Computed values

With rVV10, we obtain for L12 Ni3Pd (Pm-3m) a calculated E_gap of 0.00 eV.

With HSE06, we obtain for tetragonal Mg1 S2 Se1 Zn2 (No. 119) a calculated E_gap of 3.19 eV.

Calculations on orthorhombic Al1 S1 (No. 58) with LAK yield a calculated E_gap of 2.43 eV.

With HSE06, we obtain for rhombohedral Al4C3 (+3% strain applied along the [11-20] axis) a calculated E_gap of 1.73 eV. Measurements on unstrained Al4C3 (R-3m) find a band gap of 2.3 eV (single crystal, optical absorption).

Calculations on tetragonal Ge1 N4 Sn1 Zn2 (No. 82) (-1% strain applied along the [001] axis) with PBEsol+D3(BJ) yield a calculated E_gap of 0.95 eV.

Calculations on orthorhombic H1 Rb1 S1 (No. 63) (+2% equibiaxial strain in (001)) with HSE06 yield a calculated E_gap of 4.18 eV.

Calculations on MgMo2Au3 (P4/mmm) with MS-B86bl yield a calculated E_gap of 0.00 eV.

Calculations on rhombohedral BiFeO3 ((0001) plane strained biaxially by -3%, remaining dimensions unchanged) with HSE06 yield a calculated E_gap of 3.52 eV.